According to PBEsol, GaCu<sub>2</sub>Sr in R-3m has a net magnetization of 0.00 Bohr magnetons per atom. At the r²SCAN level, LiMnCu6 in Fm-3m shows a net magnetization of 0.00 Bohr magnetons per atom. At the r²SCAN level, ScCdCuTl<sub>2</sub>Te<sub>4</sub> in P3m1 shows a net magnetization of 0.00 Bohr magnetons per atom. At the r²SCAN level, GaTlO<sub>2</sub> in I-42d shows a net magnetization of 0.00 Bohr magnetons per atom. At the r2SCAN+rVV10 level, PdCs<sub>4</sub> in Im-3m shows a net magnetization of 0.00 Bohr magnetons per atom. According to PBEsol, MoZn2Al in I4/mmm has a net magnetization of 0.00 Bohr magnetons per atom. According to r²SCAN, Cu<sub>3</sub>CoZr<sub>4</sub>Si<sub>4</sub>As<sub>4</sub> in P-42m has a net magnetization of 0.10 Bohr magnetons per atom. According to HSE06, chalcopyrite zinc germanium nitride has a net magnetization of 0.00 Bohr magnetons per atom. At the r²SCAN level, OsRuB<sub>2</sub> in P-6m2 shows a net magnetization of 0.00 Bohr magnetons per atom. At the optB86b-vdW level, Hg<sub>2</sub>Pt in P-3m1 shows a net magnetization of 0.00 Bohr magnetons per atom. At the r2SCAN+rVV10 level, CoSc2Ta3O6F12 in P-3 (remark: the magnetic order is undecided) shows a net magnetization of 0.17 Bohr magnetons per atom. According to r²SCAN, nickel cobaltite in Imma has a net magnetization of 0.29 Bohr magnetons per atom. Experimentally, NiCo2O4 (spinel, Fd-3m) has a saturation moment per atom of 0.214 μB (0 K). At the r²SCAN level, CoZrGe in Pnma shows a net magnetization of 0.00 Bohr magnetons per atom. According to SCAN, Ir<sub>3</sub>TaH in Pm-3m has a net magnetization of 0.00 Bohr magnetons per atom. At the r2SCAN+U level, monoclinic lanthanum cobalt manganite shows a net magnetization of 0.60 Bohr magnetons per atom. When it is measured, the saturation moment per atom is 0.568 μB (powder, 5 K, vibrating-sample magnetometry at 5 T). According to r²SCAN, Ni<sub>4</sub>SiP<sub>6</sub>S in R3 has a net magnetization of 0.00 Bohr magnetons per atom.